Calculated properties

Crystal  Symmetry  observed  Theory  Mean atomic volume [A^3/atom]
CrMoSi2C4  P3m1  -  PBEsol  11
Cl  Cmce  volume 27.89 Å³/atom (55 K, diffraction)  rev-vdW-DF2  26